Calculations on alpha-TiNBr (Pmmn, orthorhombic) (+1.5% biaxial strain in (001), no Poisson relaxation) with PET-OMAD-S+D3(BJ) (machine-learned potential) yield an E(ε) − E(0) of 5.855 meV per atom and an average in-plane stress (σxx + σyy)/2 (tensile > 0) of 3.603 GPa.
Measurements on HfB2 (P6/mmm) find a volume of 9.90 Å³/atom (diffraction). With rev-vdW-DF2, we obtain for AlB2-type HfB2 (P6/mmm, hexagonal) an atomic volume of 9.9 Å³/atom.